Computed values

Within MS0, a neutral Cs vacancy in Cs₂GeAs₂ (Ibam, #72) (calculated in a cell of 30 atoms) is found to have a total magnetization of the cell of 0.997 μ_B and a highest spin moment of any atom of 0.101 μ_B.
Within HISS, Bi₂I₅Br (P1, #1) is found to have a calculated energy band gap of 3.35 eV.
Within PBEsol, Y₃Ag₃Si₂Ge (P31m, #157) is found to have a D(E) averaged from about 0.4 eV below to about 0.4 eV above E_F of 0.200 states/eV per atom.
Within HSE03, La₂Pd₃Ga₄Sn (P4̄m2, #115) is found to have a D(E) averaged from about 0.4 eV below to about 0.4 eV above E_F of 0.470 states/eV per atom.
When Sb2SeTe2 (R-3m) is measured, the bulk modulus is 44 GPa (powder, high-pressure X-ray diffraction). Sb₂SeTe₂ (P2/m, #10) was studied in r2SCAN+D3(BJ), where its bulk modulus B equals 28 GPa.
Within r2SCAN, Sn substituting for As in Y4AsSb3 (Cmmm) (1 in 4) is found to have a substitution energy E_sub of 2.24 eV.
the (101̄0) Sc₂InN surface (P6₃/mmc, #194) (8.4 Å slab) was studied in r2SCAN, where its calculated energy band gap equals 0.00 eV.
Ga substituting for Hg (site 3 of 3) in Cd5Hg3Te8 (Cm) (1 in 9) was studied in HSE06 (remark: doubtful), where its calculated largest gap near E_F equals 0.276 eV.
Pb at the Si position in Ag₂ZnSiO₄ (Pc, #7) (1/4 substitution) was studied in HSE06, where its calculated energy of the lowest unoccupied state relative to the highest occupied state equals 1.515 eV.
the (100) Mg₂Sn₂GeO₈ surface (C2/m, #12) (10.0 Å slab) was studied in HISS, where its CBM depth below vacuum equals 2.85 eV.
CaSnHgO2Cl2 (Cm) was studied in HSE06, where its V/N equals 20.6 Å³ per atom.
Ge at the Si position in TiPdSi (Pnma, #62) (1/8 substitution) was studied in HSE06, where its calculated energy of the lowest unoccupied state relative to the highest occupied state equals 0.000 eV.
Within HSE06, the (110) surface of Ta3Nb4Rh (P4/mmm) (11.5 Å film) (remark: doubtful: it includes the strain energy of another functional's geometry) is found to have a surface energy of 2.49 J m-2.
Within r2SCAN, the (100) LaAg₂Al₂ surface (P4/nmm, #129) (11.0 Å slab) is found to have a D(E) averaged from about 0.2 eV below to about 0.2 eV above E_F of 0.666 states/eV per atom.
The (11-20) surface of ScInSe2 (R3m) (9.6 Å film) was studied in LDA, where its calculated energy band gap equals 0.81 eV.
Within r2SCAN, the (010) CuGe₂As₃ surface (Imm2, #44) (11.8 Å slab) is found to have a workfunction of 4.72 eV.